BaAg2Sn2 (I4/mmm), -0.75% biaxial strain in the (100) plane / PET-OMAD-S (machine-learned potential) / V/N 25.8 Å³/atom [measured: unstrained BaAg2Sn2 (I4/mmm): volume 26.26 Å³/atom (diffraction)]
InGa3AlAs5 (R3m) / DFT-PBEsol / V/N 23.8 Å³/atom
Ta2V3Cu (R-3m) / DFT-r2SCAN / V/N 14.6 Å³/atom
Ni8Ga (I4/mmm) / PET-OMat-S (machine-learned potential) / V/N 11.0 Å³/atom